DFT results

Calculations on B2NP in No. 160 ((10-10) plane strained biaxially by +4.5%, remaining dimensions unchanged) with GGA-PBEsol yield a calculated bandgap of 0.00 eV.
Calculations on half-Heusler ZrIrAs in F-43m with DFT-LDA yield a calculated bandgap of 0.23 eV.
With r²SCAN, we obtain for InSc2YN4 in No. 99 ((001) plane strained biaxially by +2.25%, remaining dimensions unchanged) a calculated bandgap of 0.85 eV.
Calculations on ZnTi in No. 129 with WC yield a calculated bandgap of 0.00 eV.
Calculations on MgHf2N in No. 63 with HSE yield a calculated bandgap of 0.00 eV.
Calculations on CaPb2AsBr2Cl in No. 123 (same cell size and shape as Pb2CaSbBr2Cl) with OFR2 yield a calculated bandgap of 0.00 eV.
With r²SCAN, we obtain for ZnBa3N2O in No. 123 a calculated bandgap of 0.68 eV.
Calculations on silicon(IV) selenide (SiSe2) in No. 20 with evGW0@r²SCAN yield a calculated bandgap of 3.37 eV. In the lab, SiSe2 (phase not stated) shows a band gap of 2.4 eV.
With r²SCAN+SOC, we obtain for TaZr3CN3 in No. 38 a calculated bandgap of 0.00 eV.
Calculations on Sc4Sr2BaO9 in No. 166 with GGA-PBEsol yield a calculated bandgap of 2.79 eV.
With GGA-PBEsol, we obtain for Ga7PAs6 in No. 160 a calculated bandgap of 0.56 eV.
Calculations on CsCl-type ruthenium monoaluminide ((110) plane strained biaxially by +1.5%, remaining dimensions unchanged) with r²SCAN yield a calculated bandgap of 0.00 eV. Experimentally, unstrained RuAl (Pm-3m) has a band gap of 0 eV (metallic, no gap).
With DFT-LDA, we obtain for silicon(IV) sulfide (SiS2) in No. 43 a calculated bandgap of 2.84 eV.
Calculations on InBa2O3Cl in No. 129 with HSE yield a calculated bandgap of 3.40 eV.
With DFT-LDA, we obtain for Pb3GeO in No. 74 a calculated bandgap of 0.00 eV.
With HSE, we obtain for Ag2Mg2Ca in No. 139 ((100) biaxial strain, ε = -1%) a calculated bandgap of 0.00 eV.
Calculations on Ag2LiAsTe4 in I-4 with EV93 (remark: doubtful: the gap is so narrow that the bands may be crossed or inverted) yield a calculated bandgap of 0.10 eV.
Calculations on zinc-blende aluminium antimonide with r²SCAN yield a calculated bandgap of 1.49 eV. In the lab, AlSb (F-43m) shows a band gap of 1.6 eV (zincblende, 0 K).
Calculations on In2BaTe4 in No. 97 with rev-vdW-DF2 yield a calculated bandgap of 0.90 eV.
Calculations on GaInAs2O8 in No. 5 with sX-LDA yield a calculated bandgap of 4.66 eV.
With TASK, we obtain for SnNb2S2Se4 in No. 156 a calculated bandgap of 0.00 eV.
With HSE, we obtain for ZrBi2SrO6 in No. 146 (under 4 GPa) a calculated bandgap of 4.16 eV.
Calculations on WV in No. 65 (same cell size and shape as TaW) with HSE yield a calculated bandgap of 0.00 eV.
Calculations on CuLaTe in No. 129 with HSE yield a calculated bandgap of 0.00 eV.
With rMS-RPBEl, we obtain for Mg3GeSe4 in No. 121 a calculated bandgap of 1.53 eV.
Calculations on VSrP2O8 in No. 12 with HSE yield a calculated bandgap of 2.85 eV.
Calculations on IrBa2O4 in No. 139 (uniaxially strained by -1% along [110]) with HSE yield a calculated bandgap of 0.00 eV. Experiment gives IrBa2O4 (I4/mmm) a band gap of 0.11 eV (film, 295 K, optical absorption edge).
Calculations on Sn2Cd2AsP2Sb in No. 5 with HSE12 yield a calculated bandgap of 0.81 eV.
Calculations on PtSeSO8 in No. 8 ((010) biaxial strain, ε = +1.6%) with HISS yield a calculated bandgap of 4.54 eV.
With M06, we obtain for Ni2GeO6 in No. 12 a calculated bandgap of 3.48 eV.
With RS-DDH, we obtain for beta-indium(II) selenide (uniaxially strained by +0.5% along [11-20]) a calculated bandgap of 1.24 eV. When unstrained InSe (P63/mmc) is measured, the band gap is 1.27 eV (300 K, optical absorption).
Calculations on Ca2STe in No. 123 with DD-PBE0 yield a calculated bandgap of 2.82 eV.